Simulation summary

compound; symmetry; case; functional; result; experiment
orthorhombic Li4CuNBrCl; Imm2, no. 44; -; DSH; calculated minimum direct band gap 3.872 eV; -
hexagonal Na3Ba3AsSb2; P-62m, no. 189; -; RS-DDH; calculated minimum direct band gap 1.302 eV; -
2H beta-gallium(II) selenide; -; -; LDA; calculated minimum direct band gap 0.727 eV; smallest direct gap 1.97 eV (powder, diffuse reflectance)
rhombohedral CdO (cadmium(II) oxide); R3m, no. 160; -; HSE; calculated minimum direct band gap 1.067 eV; CdO (Fm-3m): smallest direct gap 2.3 eV (approximate)
rhombohedral SrTe (strontium telluride); R3m, no. 160; -; TM; calculated minimum direct band gap 2.401 eV; SrTe (Fm-3m): smallest direct gap 3.6 eV (optical spectroscopy)
orthorhombic Sr2CdSb2; Cmc2_1, no. 36; -; HSE; calculated minimum direct band gap 1.258 eV; -
trigonal HfTiGe2C4; P3m1, no. 156; -; HSE; "calculated minimum direct band gap 2.081 eV; G_VRH 62.63 GPa; modulus of elasticity (Hill average) 167.2 GPa; C11 305.6 GPa; C12 103.8 GPa; C13 89.12 GPa"; -
monoclinic H4SnP2F2; C2/m, no. 12; -3% (001) biaxial strain; HSE06+D3(BJ); "calculated minimum direct band gap 2.605 eV; strain energy 5.923 meV per atom; direction-averaged in-plane stress σ_ip (positive for tension) -2.351 GPa"; -
tetragonal Rb2TiCl4Br2; I4/mmm, no. 139; +0.8% (001) biaxial strain; SCAN0; calculated minimum direct band gap 4.078 eV; -
trigonal RbLiSnCl6; P312, no. 149; at p = 1 GPa; HSE; calculated minimum direct band gap 4.497 eV; -
orthorhombic In2BAs2Sb; Imm2, no. 44; -; evGW@r2SCAN; calculated minimum direct band gap 0.743 eV; -
monoclinic SnGeSi; C2/m, no. 12; -1.6% (100) biaxial strain; HSE; "calculated minimum direct band gap 0.913 eV; strain energy 6.323 meV per atom; direction-averaged in-plane stress σ_ip (positive for tension) -2.532 GPa"; -
GeSi2; Imma; +1% uniaxial strain along [010], other dimensions held; GFN1-xTB (tight binding); calculated minimum direct band gap 0.694 eV; -
wolframite InTaO4; P2/c; -; HSE; calculated minimum direct band gap 5.532 eV; -
hexagonal AgF2H; P6_3/mmc, no. 194; strained +3% in shear between [1-100] and [0001]; r²SCAN; calculated minimum direct band gap 2.010 eV; -
rhombohedral Cd2Zn3S2Te3; R3m, no. 160; at p = 0.5 GPa; HSE; calculated minimum direct band gap 0.954 eV; -